Crystal & Space group & Case & Theory & Remark & top zone-centre optical mode [cm^-1] & experiment \\
\hline
In4GaN5 & R-3m & - & MACE-MPA-0 (machine-learned potential) & without LO-TO splitting & 508 & - \\
VTaSi$_{2}$ & Pmmm, no. 47 & - & PET-MAD-S 1.6 (machine-learned potential) & without LO-TO splitting & 429 & - \\
L10 iron platinum & P4/mmm, no. 123 & - & GGA-PBEsol & without LO-TO splitting & 239 & - \\
ordered Si$_{0.5}$Ge$_{0.5}$ & Pmma, no. 51 & -2.4% [001] uniaxial strain, lateral dimensions fixed & Tersoff (force field) & without LO-TO splitting & 530 & Si0.5Ge0.5 (diamond-type random alloy, Fd-3m): highest zone-centre phonon = 490 cm⁻¹ (film, 300 K, Raman scattering) \\
Zn$_{8}$S$_{4}$Te$_{3}$Se & P3m1, no. 156 & - & PET-OMat-S (machine-learned potential) & without LO-TO splitting & 290 & - \\
Mg$_{2}$ZnO$_{3}$ & P-3m1, no. 164 & uniaxial [0001] strain of -1.2% & r²SCAN & without LO-TO splitting & 639 & - \\
RuCo2PdSi8 & R3m & - & PET-OMat-S (machine-learned potential) & without LO-TO splitting & 364 & - \\
Ca$_{2}$PbSnO$_{6}$ & P4/mmm, no. 123 & - & SevenNet-0 (machine-learned potential) & without LO-TO splitting & 737 & - \\
YHg & Pm-3m, no. 221 & ε$_{biax}$ = -2% in the (001) plane & r²SCAN & without LO-TO splitting & 104 & - \\
NaBi & P4/mmm, no. 123 & - & r²SCAN & without LO-TO splitting & 160 & - \\
TiPtSi & F-43m, no. 216 & uniaxial [001] strain of -1% & GGA-PBE & without LO-TO splitting & 290 & - \\
Pb$_{3}$Si & P-4m2, no. 115 & - & DFT-LDA & without LO-TO splitting & 289 & - \\
Li2MnO2 & P-3m1 & +1.5% uniaxial strain along [0001] & GGA-PBEsol & without LO-TO splitting & 567 & - \\
Li$_{2}$LuInO$_{4}$ & I-4m2, no. 119 & - & r²SCAN & without LO-TO splitting & 540 & - \\
ordered In$_{0.5}$Ga$_{1.5}$O$_{3}$ & R3, no. 146 & - & GGA-PBE & without LO-TO splitting & 626 & - \\
boron phosphide & P6$_{3}$/mmc, no. 194 & - & GFN1-xTB (tight binding) & without LO-TO splitting & 918 & BP (zinc blende, F-43m): highest zone-centre phonon = 794 cm⁻¹ (300 K, Raman scattering) \\
tetragonal BTO & P4mm, no. 99 & ε$_{biax}$ = +3% in the (110) plane & rigid-ion Morse (force field) & doubtful; without LO-TO splitting & 638 & unstrained BaTiO3 (tetragonal perovskite, P4mm): highest zone-centre phonon = 520 cm⁻¹ (powder, 300 K, Raman spectroscopy) \\
ordered BaSe$_{0.5}$S$_{0.5}$ & P4/mmm, no. 123 & ε$_{biax}$ = +3.6% in the (001) plane & GGA-PBE & without LO-TO splitting & 151 & - \\
AgAlGe & F-43m & - & DFT-LDA & without LO-TO splitting & 230 & - \\
Ge2ZrSiO6 & P4/mmm & - & SevenNet-l3i5 (machine-learned potential) & without LO-TO splitting & 892 & - \\
tungsten diselenide & - & two-dimensional crystal & GGA-PBE & without LO-TO splitting & 298 & - \\
TlGaAl$_{2}$Sb$_{4}$ & P-4m2, no. 115 & - & PET-OMat-S (machine-learned potential) & without LO-TO splitting & 309 & - \\
Ge$_{2}$Si & Fm-3m, no. 225 & - & SevenNet-l3i5 (machine-learned potential) & without LO-TO splitting & 115 & - \\
V2CP & P4/mmm & - & PET-MAD-S 1.6 (machine-learned potential) & without LO-TO splitting & 504 & - \\
CuO & F-43m & - & GGA-PBEsol & doubtful; without LO-TO splitting & 330 & CuO (monoclinic tenorite, C2/c): highest zone-centre phonon = 633.5 cm⁻¹ (powder, in situ Raman) \\
AgLuO$_{2}$ & R-3m, no. 166 & - & PET-MAD-S 1.6+D3(BJ) (machine-learned potential) & without LO-TO splitting & 498 & - \\
ZnSnO$_{2}$ & P4mm, no. 99 & - & DFT-LDA & without LO-TO splitting & 557 & - \\
HgZnSSe & P3m1 & - & PBE+D3(BJ) & without LO-TO splitting & 298 & - \\
dizirconium carbide & R-3m, no. 166 & with the lattice vectors of Ti$_{2}$C & PET-OMat-S (machine-learned potential) & without LO-TO splitting & 705 & - \\
cadmium telluride & - & - & RPBE & without LO-TO splitting & 127 & highest zone-centre phonon = 141 cm⁻¹ (Raman scattering) \\
hcp copper & - & (11-20) plane strained biaxially by +3%, remaining dimensions unchanged & MEAM (force field) & without LO-TO splitting & 176 & - \\
stannous oxide & Pmn2$_{1}$, no. 31 & - & rev-vdW-DF2 & without LO-TO splitting & 473 & - \\